First-principles data

Calculations on β-Tm2Si2O7 with the study of doping limits (r²SCAN, against HSE06's band edges) yield an n-type dopability limit below the conduction-band minimum (CBM) of 0.76 eV and a p-type Fermi-level pinning energy above the valence-band maximum of 1.46 eV.

With DD-r²SCANH with spin-orbit coupling, we obtain for CuZn2AlS4 [I-42m] a calculated bandgap of 3.25 eV.

With r²SCAN+rVV10, we obtain for Li2TcF6 [P-31m] a formation enthalpy of -2.87 eV/atom.

Experimentally, AgCuIn2Se4 (alloy, I-42d) has a band gap of 1.14 eV (film, optical absorption). Calculations on AgCuIn2Se4 [I-4] with HSE06 hybrid DFT yield a calculated bandgap of 0.82 eV.

With r2SCAN meta-GGA, we obtain for Dy3Ni3Cu [Cmcm] (remark: 4f moments left out) a magnetic moment per atom of 0.00 μB/atom.

With r2SCAN meta-GGA, we obtain for the (011) surface of Ag16Ga8B8SeS31 [P1] a surface energy of 0.36 J m⁻².

Calculations on the (101) face of NaTaN2 [I-42d] with r2SCAN meta-GGA yield an ionisation energy of 3.66 eV.

With r2SCAN meta-GGA, we obtain for the (101) face of CaCu4Sn2 [I4/mcm] a work function Φ of 4.14 eV.

Calculations on the (10-10) face of Ti2Nb2SiC3 [P63/mmc] with r2SCAN meta-GGA yield a surface energy of 2.07 J m⁻².

With RPBE, we obtain for the (0001) face of Hf10Ga3Sb3 [P-62m] a H adsorption energy (RPBE) of -1.36 eV.

With an estimate of Ce³⁺'s light (r²SCAN+U ΔSCF and a learned potential's force constants), we obtain for orthorhombic LaLuO3 (site: Lu) a Ce(III) luminescence Stokes shift (est.) of 0.34 eV and an est. emission FWHM per band (Ce³⁺ doublet, 300 K) of 246 meV.

With r²SCAN+U ΔSCF, scaled to measurement, we obtain for Ba2SrTeO6 [C2/m] an estimated lowest 4f→5d absorption energy of Ce³⁺ of 3.29 eV.

With HSEsol, we obtain for Mg8Hg8Zn15SnSe32 [P-4] a calculated bandgap of 0.89 eV.

Calculations on the (001) face of Tl2Cu2SnS4 [Ibam] with r2SCAN meta-GGA (remark: may be polar) yield a surface energy of 0.53 J m⁻².

As measured, S8O (Pca21) has a density of 2.13 g/cm³. With r²SCAN+rVV10, we obtain for S8O [Pca21] a density of 2.17 g/cm³, a formation energy with respect to competing phases of 48 meV atom⁻¹ and a cohesive energy of 3.18 eV/atom.

In the lab, LaSi (Pnma) shows a formation enthalpy of -130 kJ/mol (298 K). With r2SCAN meta-GGA, we obtain for LaSi [Cmcm] a formation enthalpy of -0.81 eV/atom.

Calculations on Ga15IrSe40 [P1] with r²SCAN+rVV10 yield a bulk modulus B of 19 GPa.

With r2SCAN meta-GGA, we obtain for the (001) face of ordered AuIn0.5Al0.5 [P21/m] a work function Φ of 4.20 eV.

Calculations on cubic BaZrO3 with a fit to the RPA's screening (on r²SCAN's bands) yield a reciprocal screening length of 1.42 Å⁻¹.

With r2SCAN meta-GGA, we obtain for the (100) face of ζ-Fe2N-type V2C (slab: large) a ΔE_Cl* (r2SCAN) of -2.97 eV.

With r2SCAN meta-GGA, we obtain for Sc3IrO7 [C2221] an elongation of the Wulff polyhedron of 1.121, an ECS flatness of 1.11, a surface area fraction of the dominant form on the equilibrium crystal shape of 55 %, a weighted surface energy of the Wulff shape of 1.09 J m⁻², a 5 nm particle formation energy of -2.721 eV/atom and an ECS sphericity of 0.86.

Calculations on the (031) face of Zr2AlSi2 [Immm] with r2SCAN meta-GGA yield a surface energy of 1.60 J m⁻².

With PBEsol with ACBN0's U's, we obtain for Li4AlSbO6 [C2] a site-averaged ACBN0 Hubbard correction U for the p manifold of the anion with the highest electronegativity of 9.2 eV.

Calculations on TlO(OH) [Pmn21] with RPA on RPBE's orbitals, for r²SCAN's lowest face yield an E_surf (RPA) of 0.70 J m⁻².